compound, symmetry, case, theory, remark, result, lab value
CoNiCuAl3, "Cmcm, No. 63", 6 GPa, PBEsol, -, density of states within about 0.4 eV of the Fermi energy 0.469 states/eV per atom, -
AgSbS2, "R3m, No. 160", -, PBE0, -, calculated E_gap 1.6 eV, "AgSbS2 (miargyrite, monoclinic, Cc): band gap = 1.72 eV (powder, diffuse reflectance spectroscopy)"
Ta2Pt2SSe7, "Pm, No. 6", "(001) biaxial strain, ε = +2.25%", PBE+D3(BJ), -, V/N 21 Å³ per atom, -
Y2InGaO6, "R3, No. 146", -, PBEsol, doubtful, hole effective mass (harmonic mean over directions) 2.646 mₑ, -